At the WC level, alpha-quartz GeO₂ shows a calculated electronic band gap of 3.0 eV. In the lab, it shows a band gap of 6.6 eV (hexagonal, quartz type). At the PBEsol level, rocksalt InN (+0.8% (001) biaxial strain) shows a calculated electronic band gap of 0.0 eV. In experiments on unstrained InN (P63mc), the band gap is 0.7 eV (300 K, direct). At the PBE0@PBE level, In₃GaO₆ (No. 146) shows a calculated electronic band gap of 3.3 eV. According to HSE06@PBE, LiC (No. 71) (-2.4% (001) biaxial strain) has a calculated electronic band gap of 4.3 eV. According to HSE06, S (P3221) has a calculated electronic band gap of 3.0 eV. When S (orthorhombic, Fddd) is measured, the band gap is 2.6 eV. According to rVV10, ilmenite-type AgSbO₃ has a calculated electronic band gap of 0.0 eV. Experimentally, it has a band gap of 2.5 eV (ilmenite, ceramic, 300 K, spectroscopic ellipsometry). At the GW (G0W0@PBE) level, Hf₂ZrTiO₈ (No. 25) shows a calculated electronic band gap of 4.0 eV. At the HSEsol level, BaTiO3 (Amm2) shows a calculated electronic band gap of 3.6 eV. Experimentally, BaTiO3 (P4mm) has a band gap of 3.1 eV (single crystal). According to PBEsol, Ga₂InPSb₂ (No. 156) (at the lattice parameters of Ga₂InAsSb₂) has a calculated electronic band gap of 0.0 eV. According to LDA, Sn₇GeO₈ (No. 8) (remark: doubtful: it relaxed to a cell whose proportions differ from the given one's by over 8%) has a calculated electronic band gap of 1.1 eV. According to HSE06@PBE, LiBO2 (I-42d) has a calculated electronic band gap of 9.2 eV. In experiments on LiBO2 (P21/c), the optical gap is 7.56 eV (vacuum-UV transmission cutoff). At the HSEsol level, a 2D form of SnGeS₄ (uniaxial ΔL/L_0 = +2% along the in-plane direction orthogonal to a shortest lattice vector) shows a calculated electronic band gap of 1.6 eV. According to HSE06@PBE, CsPbBr₃ (No. 38) has a calculated electronic band gap of 2.2 eV. At the AM05 level, SrPdO₂ (No. 123) (+1% (100) biaxial strain) shows a calculated electronic band gap of 0.0 eV. At the PBE level, Zr₅Si₃ (No. 193) (at the lattice parameters of Ta₅Si₃) shows a calculated electronic band gap of 0.0 eV. In the lab, unstrained Zr5Si3 (P63/mcm) shows a band gap of 0 eV (a metal, no gap). At the PBEsol level, Ta₂NbSi₆ (No. 21) (uniaxial strain ε = +1.2% along [010]) shows a calculated electronic band gap of 0.0 eV. At the RPBE+SOC level, nickeline (NiAs) (P63/mmc) (-0.8% biaxial strain in the (0001) plane) shows a calculated electronic band gap of 0.0 eV. In experiments on unstrained NiAs (niccolite, P63/mmc), the band gap is 0 eV (metallic, no gap). At the PBEsol level, Sc2AlN3 (P-3m1) shows a calculated electronic band gap of 0.3 eV. According to HSE06, Rh₂O₃ (No. 167) (+1% (0001) biaxial strain) has a calculated electronic band gap of 2.4 eV. As measured, unstrained Rh2O3 (I, R-3c) has a band gap of 1.4 eV. At the GW (G0W0@PBE) level, rock-salt MgSe (Fm-3m) shows a calculated electronic band gap of 2.9 eV. When MgSe (zinc blende, F-43m) is measured, the band gap is 4.05 eV (300 K). According to LDA, AgCuGa₂Se₄ (No. 82) has a calculated electronic band gap of 0.0 eV. According to LDA, Ga₄PSb₃ (No. 25) has a calculated electronic band gap of 0.0 eV. At the HSE03 level, cubic BaF₂ (No. 225) shows a calculated electronic band gap of 8.5 eV. Experimentally, BaF2 (Fm-3m) has a band gap of 10.6 eV (probably a direct gap, at 298 K, by two-photon absorption). According to PBE+D3(BJ), In₂Ga₃N₅ (No. 5) has a calculated electronic band gap of 0.7 eV. Experiment gives In2Ga3N5 (alloy, P63mc) a band gap of 2.05 eV (film, optical transmission). At the AM05 level, La₂ScAlO₆ (No. 123) (P = 8 GPa) shows a calculated electronic band gap of 2.8 eV. At the PBE0 level, Cs₂TiCl₆ (No. 225) shows a calculated electronic band gap of 4.4 eV. Experimentally, Cs2TiCl6 (Fm-3m) has an optical gap of 2.54 eV (film, optical absorption onset). At the LDA level, MgCd₄S₃Se₂ (No. 8) shows a calculated electronic band gap of 0.0 eV. At the HSE06@PBE level, Cd₂SeTe (No. 156) (+2.25% (0001) biaxial strain) shows a calculated electronic band gap of 0.9 eV. At the PBEsol level, Fe₂SeTe (No. 187) (uniaxial strain ∥ [11̄00]: +3%, transverse dimensions constant) shows a calculated electronic band gap of 0.0 eV. According to LDA, Sb₂Te₃ (No. 166) (uniaxial strain ε = +3% along [112̄0]) has a calculated electronic band gap of 0.0 eV. Measurements on unstrained Sb2Te3 (tetradymite, R-3m) find a band gap of 0.3 eV (298 K). According to PW91, Li₂HfWO₆ (No. 146) (uniaxial strain ∥ [0001]: -4.5%, transverse dimensions constant) has a calculated electronic band gap of 3.2 eV. At the AM05 level, HfTiGe2O8 (I-4) (on the lattice of HfZrGe2O8) shows a calculated electronic band gap of 2.5 eV.